{"compound": "Ba3 O9 Sn1 Ti2", "space_group": "P4/mmm", "method": "DFT-PBE", "density [g/cm³]": 6.311, "mean distance to the nearest neighbour [Å]": 2.178, "lattice constant a [Å]": 4.078, "lattice constant c [Å]": 12.19, "mean distance from the Ba site to its 12 nearest neighbours [Å]": 2.880}
{"compound": "Co2 Sc3 Si3", "space_group": "Cmcm", "system": "at 2.5 gigapascals", "method": "DFT-PBEsol", "volume [Å³ per atom]": 14.9}
{"compound": "Hg1 S4 Se1 Zn4", "space_group": "R3m", "method": "MACE-MPA-0 (machine-learned potential)", "lowest optical phonon at the zone centre (negative if imaginary) [cm⁻¹]": 29.57}
{"compound": "A15-type V3Ge", "experimental value": "volume = 13.69 Å³/atom (diffraction)", "method": "DFT-PBEsol", "volume [Å³ per atom]": 13.1}